Computed values

Formula & Symmetry & Case & Theory & Result & expt. \\
\hline
NbTaO$_5$ & Pm & Mo incorporated on the Nb sublattice (MoNb), 1 out of 4 & DFT-PBE & a 3.877 Å; cell length b 3.875 Å; lattice parameter c 6.826 Å; mean distance between the dopant and its 6 nearest neighbours 1.972 Å; per-atom volume change ΔV/V$_0$ -0.388 % & - \\
GaInAsSb & P3m1 & Ge substituting for As, 1 in 9 & DFT (LDA) & a 4.255 Å; lattice parameter c 7.039 Å; mean distance between the dopant and its 4 nearest neighbours 2.525 Å; per-atom volume change ΔV/V$_0$ -0.266 % & - \\
Sc$_2$YN$_3$ & C2/m & - & DFT-PBEsol & a 5.651 Å; cell length b 9.769 Å; lattice parameter c 3.246 Å & - \\
Sn4Se7S & P3m1 & Sb substituting for Se (site 3 of 3), 1 in 21 & r2SCAN+D3(BJ) & a 7.678 Å; lattice parameter c 6.048 Å; mean distance between the dopant and its 3 nearest neighbours 2.900 Å; per-atom volume change ΔV/V$_0$ -0.499 % & - \\
Ti3O2 & R-3c & - & DFT-PBEsol & a 5.062 Å; lattice parameter c 14.73 Å; density 5.351 g/cc; mean NN distance 2.057 Å; closest atom–atom distance 2.057 Å & - \\
Na3OCl & Pm-3m & - & DFT-r2SCAN & a 4.458 Å & a = 4.5 Å \\
BiCo$_3$InS$_2$ & R-3m & - & DFT-PBEsol & a 5.348 Å; lattice parameter c 13.23 Å & - \\
Cu$_2$Co & I4/mmm & - & DFT-PBEsol & a 2.459 Å; lattice parameter c 11.03 Å; density 9.265 g/cc; mean NN distance 2.459 Å; closest atom–atom distance 2.459 Å & - \\
Ga$_5$InP$_5$As & P3m1 & - & DFT-PBE & a 3.974 Å; lattice parameter c 19.51 Å & - \\
thallium bismuth ditelluride & - & (11-20)-oriented film, film thickness ~11 Å & DFT-PBEsol & a 7.795 Å; cell length b 8.122 Å; mean NN distance 3.098 Å; z$_{max}$ − z$_{min}$ of the atomic positions 8.984 Å & - \\
MoNiP & P-62m & As substituting for P (3-fold site), 16.7% As & DFT-PBEsol & a 5.825 Å; lattice parameter c 3.729 Å; mean distance between the dopant and its 3 nearest neighbours 2.286 Å; per-atom volume change ΔV/V$_0$ 1.650 % & - \\
GeSc2SeTe3 & Imm2 & - & DFT-PBE & a 5.812 Å; cell length b 5.890 Å; lattice parameter c 11.50 Å; density 5.267 g/cc; mean NN distance 2.783 Å; closest atom–atom distance 2.582 Å & - \\
orthorhombic ZnGeN2 & Pna21 & - & DFT-PBE & a 5.507 Å; cell length b 6.490 Å; lattice parameter c 5.246 Å; density 5.882 g/cc; mean NN distance 1.919 Å; closest atom–atom distance 1.873 Å & a = 5.467, b = 6.446, c = 5.191 Å (powder XRD, on the paper's own axes) \\
HfWO$_4$ & Cmmm & Sc incorporated on the W sublattice (ScW), 1 out of 4 & DFT-PBE & a 6.819 Å; cell length b 6.949 Å; lattice parameter c 3.105 Å; mean distance between the dopant and its 6 nearest neighbours 2.145 Å; per-atom volume change ΔV/V$_0$ 0.697 % & - \\
ordered Ga$_{0.5}$Al$_{1.5}$O$_3$ & Cm & - & DFT-PBE & a 12.06 Å; cell length b 2.969 Å; lattice parameter c 5.735 Å; density 4.113 g/cc; mean NN distance 1.834 Å; β (conventional cell) 104.1 degrees & - \\
Ni2In-type NiMnGe & - & Au incorporated on the Ni sublattice (AuNi), with 8.33% gold & DFT-PBE & a 4.110 Å; lattice parameter c 5.322 Å; mean distance between the dopant and its 11 nearest neighbours 2.710 Å; per-atom volume change ΔV/V$_0$ 2.774 % & - \\